Simulation summary

Compound	Space group	System	Method	Remark	Result	lab value
Sc2SeS	R-3m	-	MS2	-	heat of formation -1.88 eV per atom	-
SnMn3Nb2	R-3m	-	r2SCAN+rVV10	-	density of states within about 0.2 eV of the Fermi energy 0.731 states/eV per atom; spin polarization ratio near the Fermi energy -4.56 %; largest atomic spin magnetic moment 2.569 Bohr magnetons	-
Ag2ZnTiTe4	I-4	-	BEEF-vdW	-	lowest q = 0 optical phonon frequency ν_opt (minus sign if imaginary) 28.58 cm⁻¹	-
BeBr2	Ibam	-	PET-MAD-S 1.6+D3(BJ) (machine-learned potential)	-	V/N 26.5 A^3/atom	volume 26.77 Å³/atom (diffraction)
Pt2RhRu	P4/mmm	-	LDA	-	V/N 13.9 A^3/atom	-
ScC2	P6/mmm	lattice parameters set to ScB2 values	LDA	-	density of states within about 0.2 eV of the Fermi energy 0.533 states/eV per atom; avg. Fermi velocity vF 5.600 10⁵ m/s	-
GaZnAu2La	I-4m2	-	r2SCAN+D3(BJ)	doubtful: it includes the strain energy of another functional's geometry	heat of formation -0.67 eV per atom	-
PtRu	P4/mmm	-	r2SCAN+rVV10	-	density of states within about 0.2 eV of the Fermi energy 1.350 states/eV per atom; avg. Fermi velocity vF 4.954 10⁵ m/s	-
PbAgTeF	P4/nmm	pressure: 1.5 GPa	PBEsol	-	static dielectric constant κ 50.3	-
Pd2Ta	Immm	under uniaxial strain of -2.25% in the [001] direction, other dimensions fixed	PET-OMat-S (machine-learned potential)	-	lowest q = 0 optical phonon frequency ν_opt (minus sign if imaginary) 116.3 cm⁻¹	-
BaSrPdGa	R3m	-	vdW-DF	doubtful: it relaxed to a cell whose proportions differ from the given one's by over 8%	V/N 36.9 A^3/atom	-
BaLuCu2Ge2	P-3m1	-	HSE06	-	density of states within about 0.2 eV of the Fermi energy 0.328 states/eV per atom	-
SnPtLa	P-6m2	-	PET-MAD-S 1.6 (machine-learned potential)	-	V/N 25.4 A^3/atom	SnPtLa (Pnma): volume 23.63 Å³/atom (diffraction)
Al2GaAs2Sb	I-4m2	+2.25% axial strain in the [100] direction	evGW@r2SCAN	-	computed direct band gap 1.895 eV	-
Sn2Si2Ge	R3m	-2.4% axial strain in the [0001] direction	optB88-vdW	-	density of states within about 0.2 eV of the Fermi energy 0.040 states/eV per atom; ΔE vs. the undeformed cell 5.561 meV/atom; longitudinal stress in uniaxial tension (+) or compression (−) -2.722 GPa	-
Al3InAsSb3	Cm	pressure: 1 GPa	r2SCAN+D3(BJ)	-	computed direct band gap 0.838 eV	-